DFT results

Crystal, Symmetry, Case, Method, Remark, Result, observed
Hf1 O6 Si1 Sn1, P2221, P2221 atomic arrangement with 0% mixed pairs, HSE06@PBE, -, calculated band gap 4.31 eV, -
RbMg2BO3F2, R32, -, SevenNet-l3i5 (machine-learned potential), -, E_form -2.81 eV atom⁻¹, -
Ge4 Ni1 Pd1 Pt2, Pm, -, DFT (PBE), doubtful: it includes the strain energy of another functional's geometry, E_form -0.40 eV atom⁻¹, -
SiO2, I-4m2, -, non-SCC DFTB (tight binding), -, atomic volume 19.9 Å³ per atom, SiO2 (P3121): volume = 12.58 Å³/atom (diffraction)
Hf5 N8 Zr3, Cm, "-3% [010] uniaxial strain, lateral dimensions fixed", DFT (PBEsol), doubtful, ΔE vs. the undeformed cell 17.24 meV atom⁻¹, -
Au1 Ge1 Lu1, P63mc, under uniaxial strain of +0.5% in the [0001] direction, DFT (PBEsol), doubtful, D(E) averaged from about 0.2 eV below to about 0.2 eV above EF 0.155 states/eV per atom, -
Ge9Si, I-4m2, +2.4% shear strain between [001] and [100], DFT (PBEsol), -, ΔE vs. the undeformed cell 2.489 meV atom⁻¹; shear stress 1.424 GPa, -
In, Fm-3m, -, DFT (PBE), -, incompressibility 37 GPa, In (I4/mmm): bulk modulus = 39.3 GPa (298 K)
Co1 Fe1, Pm-3m, -, DFT (PBE), -, Debye temperature from elastic constants 495.4 K, -
luzonite AlGa3As4, P-43m, -, DFT (r2SCAN), without LO-TO splitting, highest optical phonon frequency at Γ 360 1/cm, -
Mo1 N4 Ti2 Zr1, P4/mmm, -, DFT (PBE), -, D(E) averaged from about 0.2 eV below to about 0.2 eV above EF 0.506 states/eV per atom, -
rhombohedral BiFeO3, R3c, "+3% biaxial strain in (0001), no Poisson relaxation", MACE-MPA-0 (machine-learned potential), -, ΔE vs. the undeformed cell 21.33 meV atom⁻¹; average of the two in-plane principal stresses (tension taken as positive) 8.081 GPa, -